First-principles data

MAX-phase GaCr2N
functional: DFT (r2SCAN)
states at the Fermi level: 0.48 per eV per atom

RuLa [P63/mmc, no. 194]
functional: DFT (r2SCAN)
mean interband ε2 from 800 to 2500 nm: 14

Al2La5Te2 [Cmce, no. 64]
functional: r²SCAN+rVV10
volume: 32 Å³/atom

molybdenum disulphide (MoS2) [P63/mmc, no. 194]
functional: r²SCAN+rVV10
distance to the next valence band: 0.46 eV

Pt2IrMo [Pmm2, no. 25]
functional: DFT (r2SCAN)
mean Bader basin volume (Mo): 12.3 Å³
mean Bader basin volume (Ir): 15.7 Å³
mean Bader basin volume (Pt): 15.9 Å³

Ta3RuS6 [P6322, no. 182]
functional: DFT (r2SCAN)
mean Bader basin volume (Ru): 14.0 Å³
mean Bader basin volume (Ta): 13.0 Å³
mean Bader basin volume (S): 19.7 Å³

NiCeTlSe3 [P21/m, no. 11]
functional: r²SCAN+rVV10
mean Bader basin volume (Tl): 30.1 Å³
mean Bader basin volume (Ce): 20.2 Å³
mean Bader basin volume (Ni): 13.6 Å³
mean Bader basin volume (Se): 32.8 Å³

Ca2OsH6 [Fm-3m]
functional: r²SCAN+SOC
valence split off energy: 0.46 eV
valence spin splitting: 0.00 meV
valence spin splitting coefficient α: 0.00 eV Å
conduction spin splitting: 0.00 meV
conduction spin splitting coefficient α: 0.00 eV Å

SnIn5 [C2/m, no. 12]
functional: DFT (r2SCAN)
reflectance (450 nm): 86 %
reflectance (550 nm): 84 %
reflectance (633 nm): 83 %
reflectance (650 nm): 82 %

Pd(NO3)2·2H2O [P21/c]
functional: r²SCAN+rVV10
elastic constant (C44): 16.3 GPa
elastic constant (C55): 13.3 GPa
elastic constant (C66): 14.4 GPa
elastic constant (C15): 9.0 GPa
elastic constant (C25): -3.1 GPa
elastic constant (C35): 15.6 GPa

PdYGe [Imm2, no. 44]
functional: DFT (r2SCAN)
elastic constant (C11): 202 GPa
elastic constant (C12): 54.3 GPa
elastic constant (C13): 108 GPa
elastic constant (C22): 150 GPa
elastic constant (C23): 66.2 GPa
elastic constant (C33): 191 GPa

PtTiBa [P4/nmm, no. 129]
functional: DFT (r2SCAN)
volume: 27 Å³/atom

Mn3O4F2 [P-1, no. 2]
functional: r²SCAN+U
electron density of states mass: 1.7 m_e
effective density of conduction states at 300 K: 5.5e+19 per cm³
distance to the next conduction band of its spin: 0.52 eV
hole mass: 3.8 m_e
hole density of states mass: 6.4 m_e
effective density of valence states at 300 K: 4e+20 per cm³

PdNi3Ca2As4 [P-4m2, no. 115]
functional: DFT (r2SCAN)
interband ε2 (3 eV): 8.1
interband ε2 (5 eV): 7.3

Ti4Ta2C5 [C2/m]
functional: DFT (r2SCAN)
electrons per atom (filled shells, Ti 3d): 2.8
band centre from the Fermi level (filled shells, Ti 3d): -3.01 eV
electrons per atom (filled shells, Ta 5d): 3.8
electrons per atom (filled shells, C 2p): 3.4
band centre from the Fermi level (filled shells, C 2p): -3.89 eV

BiIn2Sb [I-42d, no. 122]
functional: r²SCAN+rVV10
shear modulus: 19.5 GPa
Young's modulus: 50.5 GPa
Poisson ratio: 0.30
density: 6.42 g/cm³
hydrostatic bulk modulus: 41.9 GPa
universal anisotropy index: 0.67

Ga2CrNb3C2 [P3m1, no. 156]
functional: DFT (r2SCAN)
unscreened plasma energy of free electrons: 3.20 eV
least unscreened plasma energy over polarisations: 1.66 eV
lowest plasmon: 19.76 eV
sunlight absorbed by an opaque piece: 46 %
daylight through a 10 nm film: 23 %
width of hyperbolic range: 0.00 eV

VCs2Te3 [Cmcm, no. 63]
functional: r²SCAN+rVV10
mean spins with what they induce (V): 1 μB

Pd4Mg3Sr2 [Cmce, no. 64]
functional: DFT (r2SCAN)
volume: 21 Å³/atom

zinc-blende beryllium sulphide
functional: DFT (r2SCAN)
gap slope with pressure: -22.5 meV/GPa
calculated gap slope with log volume: 2.19 eV
hydrostatic bulk modulus: 97.5 GPa
experiment: bulk modulus = 105 GPa

TlBS2 [R-3c]
functional: r²SCAN+rVV10
volume: 24 Å³/atom
experiment: TlBS2 (R-3m): volume = 20.49 Å³/atom (diffraction)

N5H16RhO3Cl6 [R32, no. 155]
functional: r²SCAN+rVV10 shifted to the HSE06 gap
refractive index at long wavelengths: 1.79
electronic permittivity: 3.20
refractive index at 589 nm: 1.83
birefringence at long wavelengths: 0.061
birefringence at 589 nm: 0.066
Abbe number: 25

Mo2CuYO8 [P1, no. 1]
functional: r²SCAN shifted to the HSE06 gap
refractive index at long wavelengths: 2.47
electronic permittivity: 6.12
refractive index at 589 nm: 2.95
birefringence at long wavelengths: 0.522
birefringence at 589 nm: 1.002
onset of direct absorption at 1 per μm: 2.00 eV

SnCu2RbF8 [P-1, no. 2]
functional: DFT (r2SCAN)
calculated whole band gap of the insulating spin: 2.23 eV